Calculated properties

We ran r²SCAN on InSbO3 in Pna21 and found that its conduction-band effective mass is 0.92 m₀.

We ran r2SCAN+D3(BJ) on CdPSeO2 in C2/m and found that its orientationally averaged effective hole mass (harmonic average) is 0.950 m₀.

We ran PET-OMat-S (machine-learned potential) on titanium(II) telluride in Pnma, No. 62 (remark: without LO-TO splitting) and found that its highest optical phonon frequency at Γ is 255 cm⁻¹.

We ran MACE-MPA-0 (machine-learned potential) on rhombohedral bismuth iron oxide and found that its atomic volume is 13 A^3/atom. In the lab, BiFeO3 (R3c) shows a volume of 12.36 Å³/atom (296 K, diffraction).

We ran PET-MAD-S 1.6 (machine-learned potential) on CaIn4BiSb in Cm, No. 8 (remark: doubtful: it relaxed to a cell whose proportions differ from the given one's by over 8%) and found that its formation energy is -0.2 eV per atom.

When ordered GaP0.25As0.5Sb0.25 in I-4, No. 82 is calculated with HSE06, the theoretical energy gap is 1.2 eV.

When Ru4Cu3NiP4 in P-43m, No. 215 is calculated with PBEsol, the bulk modulus B is 220 GPa.

We ran HSE06 on PtF4 in Fdd2 and found that its theoretical minimum direct band gap is 3.407 eV.

We ran HSE06 on TaPt in Cmcm, No. 63 (-1.5% (010) biaxial strain) (remark: without LO-TO splitting) and found that its highest optical phonon frequency at Γ is 202 cm⁻¹.

When rocksalt indium monoarsenide in Fm-3m, No. 225 (-1% (001) biaxial strain) is calculated with r²SCAN, the ρ is 6.980 g/cc, the mean distance to the closest neighbouring atom is 2.813 Å, the minimum first-shell distance around As is 2.813 Å, the longest As–neighbour distance in the first coordination sphere is 2.852 Å and the lattice strain Δd/d0 of the (001) planes is 0.363 %. In the lab, unstrained InAs (F-43m) shows a density of 5.672 g/cm³ (single crystal, 293 K).

When ordered Hf0.5Ti0.5GeO4 in I-4, No. 82 (pressurized to 8 GPa) is calculated with HSE06, the theoretical minimum direct band gap is 4.457 eV.

We ran PET-OMat-S (machine-learned potential) on TaTiC in Cm, No. 8 and found that its lowest optical phonon frequency at Γ (imaginary shown as negative) is 108.8 cm⁻¹.